trigonal ordered In0.5Ga0.25Al0.25Sb in P3m1, (11-20)-oriented surface, slab thickness = 11.2 Å by LDA → calculated minimum direct energy gap 0.892 eV
monoclinic ordered In0.25Ga0.5Al0.25P in Cm by PBE0@PBE → calculated minimum direct energy gap 2.894 eV
vacancy-ordered double perovskite Rb2SnBr6 in Fm-3m, (111) surface, 18.4 Å film by PBEsol → calculated minimum direct energy gap 1.296 eV
diamond cubic Si in Fd-3m, (110)-oriented surface, film thickness: 15.5 Å, termination: H by HSE06@PBE → calculated minimum direct energy gap 1.513 eV; vs experiment: bulk Si (Fd-3m): smallest direct gap 3.48 eV
orthorhombic LiSi2N3 in Cmc2_1, (110)-oriented surface, slab thickness = 4.6 Å by PBE+D3(BJ) → calculated minimum direct energy gap 3.576 eV
tetragonal B2Te5 in I4/m, (100)-oriented surface, slab thickness = 11.5 Å by revPBE → calculated minimum direct energy gap 0.759 eV
2H-SnS2 in P-3m1 by HSE06 → calculated minimum direct energy gap 2.672 eV; vs experiment: smallest direct gap 2.88 eV (optical measurement)
zinc-blende BP, (110)-oriented surface, slab thickness = 19.2 Å by PBEsol → calculated minimum direct energy gap 1.380 eV; vs experiment: BP (F-43m): smallest direct gap 4.25 eV (film, photo- and electroreflectance)